Fe3Si (Fm-3m) | BEEF-vdW | volume per atom: 11.1 Å3/atom [experimental value: volume 11.24 Å³/atom (diffraction)]
AlB2-type MgB2 (P6/mmm) | r2SCAN, at 300 K with vibrations | volume per atom: 9.7 Å3/atom [experimental value: volume 9.68 Å³/atom (diffraction)]
ZrCl3 (P63/mcm) | rVV10 | volume per atom: 26.3 Å3/atom [experimental value: ZrCl3 (C2/m): volume 40.84 Å³/atom (diffraction)]
alpha-Na2B4O7 | PBE0 | volume per atom: 11.5 Å3/atom [experimental value: volume 10.13 Å³/atom (diffraction)]
CuCdSe2O6 (P21/c) | MS2 | volume per atom: 14.4 Å3/atom [experimental value: volume 14.13 Å³/atom (293 K, diffraction)]
rock-salt CaS (Fm-3m) | r2SCAN+rVV10 | volume per atom: 22.8 Å3/atom [experimental value: volume 23.03 Å³/atom (diffraction)]
Na2SO3 (P-3) | rev-vdW-DF2 | volume per atom: 13.2 Å3/atom [experimental value: volume 13.10 Å³/atom (diffraction)]
Al2CuO4 (Fd-3m) | B3LYP | volume per atom: 9.6 Å3/atom [experimental value: volume 9.33 Å³/atom (diffraction)]
Ag3Ba4Ge20 (Pm-3n) | DFT-PBEsol | volume per atom: 23.4 Å3/atom [experimental value: volume 23.59 Å³/atom (diffraction)]
B2 CdTm | BEEF-vdW | volume per atom: 25.6 Å3/atom [experimental value: volume 24.21 Å³/atom (diffraction)]
PdMn (Pm-3m) | DFT-r2SCAN | volume per atom: 14.7 Å3/atom [experimental value: volume 15.63 Å³/atom (diffraction)]
beta′-AlTiNi2 | DFT-PBEsol | volume per atom: 12.4 Å3/atom
body-centered cubic Na | r2SCANh | volume per atom: 37.7 Å3/atom [experimental value: volume 37.98 Å³/atom (78 K, diffraction)]
rhombohedral Bi2Te3 | DFT-PBEsol | volume per atom: 33.6 Å3/atom [experimental value: volume 33.87 Å³/atom (diffraction)]
Sc2Cu2Sr3O5S2 (I4/mmm) | vdW-DF-cx | volume per atom: 15.1 Å3/atom [experimental value: volume 15.42 Å³/atom (diffraction)]
Al5Er3O12 (Ia-3d) | HSE06+D3 | volume per atom: 10.4 Å3/atom [experimental value: volume 10.75 Å³/atom (295 K, diffraction)]
Fe2As (P4/nmm) | HSEsol | volume per atom: 13.7 Å3/atom [experimental value: volume 13.10 Å³/atom (diffraction)]
BaMgF4 (Cmc21) | BEEF-vdW | volume per atom: 15.7 Å3/atom [experimental value: volume 14.44 Å³/atom (100 K, diffraction)]
RuGa2 (Fddd) | PET-MAD (a learned potential that was trained on r2SCAN), at its own relaxed structure and not DFT's | volume per atom: 13.9 Å3/atom
Cs3Bi2I6Cl3 (P-3m1) | r2SCAN-L | volume per atom: 43.4 Å3/atom
YCsTe3O8 (R-3) | r2SCAN+D4 | volume per atom: 17.2 Å3/atom [experimental value: volume 17.48 Å³/atom (298 K, diffraction)]
TlInP2Se6 (P-1) | r2SCAN0 | volume per atom: 28.1 Å3/atom [experimental value: volume 26.06 Å³/atom (175 K, diffraction)]
Mg3SrSiN4 (I41/a) | LAK | volume per atom: 12.6 Å3/atom [experimental value: volume 12.40 Å³/atom (293 K, diffraction)]
orthorhombic Ru2Si3 | revPBE | volume per atom: 14.1 Å3/atom [experimental value: volume 13.45 Å³/atom (diffraction)]